Simulation summary

Crystal, Space group, System, Method, Remark, Result, experiment
Ba2RhZnSe6, Fm-3m, -, HSE06, -, theoretical energy gap 0.0 eV, -
BaCuPO4, I-4, -, HSE06, doubtful: it relaxed to a cell whose proportions differ from the given one's by over 8%, mean atomic volume 17 Å^3/atom, -
Ti3TaC3, Cmcm, "(010)-plane biaxial strain: +1.6%, cell clamped out of plane", r2SCAN, -, nearest-neighbor distance averaged over all atoms 2.126 angstrom; d_min(Ta–first shell) 2.165 angstrom; longest Ta bond length in the first coordination shell 2.206 angstrom, -
LuNi4Ga2Al, R-3m, "(10-10)-plane biaxial strain: +1%, cell clamped out of plane", HISS+SOC, -, theoretical energy gap 0.0 eV, -
CaIrO3-type Al2O3, Cmcm, at 4.5 GPa, PBEsol, -, mean atomic volume 8 Å^3/atom, Al2O3 (R-3c) at ambient pressure: volume = 8.49 Å³/atom (diffraction)
Ca2YRuO6, C2/m, -, PBEsol, not the ground state, mean atomic volume 13 Å^3/atom, -
In3GaP3As, Cm, on the lattice of In3GaP3Sb, HSE06, -, theoretical minimum direct band gap 0.792 eV; median optical transition energy 4.375 eV, -
InGa2TeSe2, -, atomically thin sheet, SCAN, -, hole effective mass (harmonic mean over directions) 0.250 mₑ, -
Mn2PtAl3, Pmmm, moments alternating up-down-up-down, HSE06, doubtful: it includes the strain energy of another functional's geometry, relative total energy (ferromagnetic start = 0) -140.5 meV per Mn atom, -
Ir8Ni, I4/mmm, under an applied pressure of 10 GPa, PBEsol, -, electronic density of states near the Fermi level (within about 0.2 eV) 1.045 states/eV per atom, -
TiNbSn2As2, P4mm, -, PET-OMAD-S (machine-learned potential), -, second-order elastic constant C11 145.4 GPa; second-order elastic constant C12 146.8 GPa; second-order elastic constant C13 59.55 GPa; second-order elastic constant C33 207.3 GPa; second-order elastic constant C44 34.64 GPa, -
Y6Al2CN, P4/mmm, -, r2SCAN, -, electronic density of states near the Fermi level (within about 0.2 eV) 0.296 states/eV per atom, -
TaW3SSe7, P3m1, -0.5% uniaxial deformation along [11-20], r²SCAN+rVV10, -, electronic density of states near the Fermi level (within about 0.4 eV) 0.199 states/eV per atom, -
LuNbO4, I41/amd, -, r2SCAN, -, second-order elastic constant C13 89.97 GPa; second-order elastic constant C33 274.9 GPa; second-order elastic constant C44 23.78 GPa; Poisson's ratio (Hill) 0.366; vL (polycrystal) 5.566 km/s; isotropic aggregate VS 2.557 km/s, -
PdSn3, Cmce, +1% biaxial strain in the (100) plane, r2SCAN, doubtful, strain-induced change in total energy 2.145 meV atom⁻¹, -
CoGe2, C2/m, +1% isotropic strain within the (001) plane, HSE06, -, electronic density of states near the Fermi level (within about 0.2 eV) 0.354 states/eV per atom, -
Mg2Cd2ZnS5, P1, P1 order with 60% unlike pairs, r2SCAN, -, mean atomic volume 23 Å^3/atom, -
TaAg8, I4/mmm, "(001)-plane biaxial strain: +1.6%, cell clamped out of plane", PBEsol, -, nearest-neighbor distance averaged over all atoms 2.849 angstrom; d_min(Ag–first shell) 2.841 angstrom; longest Ag bond length in the first coordination shell 3.024 angstrom, -
CrMn2AuN, P4/mmm, -, PBEsol+SOC, -, total magnetic moment per atom 1.5 μB/atom, -
B2Se3, P3121, -, r²SCAN+rVV10, -, mean atomic volume 21 Å^3/atom, -
Ru3Al2Co7, P3m1, -, PBEsol, -, total magnetic moment per atom 0.6 μB/atom, -
C15 TiCo2, -, -, r2SCAN, -, length of lattice vector a 6.580 angstrom; density 7.727 g/cc; nearest-neighbor distance averaged over all atoms 2.460 angstrom, a = 6.692 Å (MgCu2 type (C15))
Cr4Co2CAs, P-3m1, -, PET-OMat-S (machine-learned potential), -, Hill-averaged shear modulus GH 58.04 GPa; polycrystalline Young's modulus (Hill) 158.4 GPa; second-order elastic constant C11 257.8 GPa; second-order elastic constant C12 177.0 GPa; second-order elastic constant C13 130.2 GPa; second-order elastic constant C33 369.9 GPa, -
NiAl5, P-3m1, -, WC, -, electronic density of states near the Fermi level (within about 0.2 eV) 0.398 states/eV per atom, -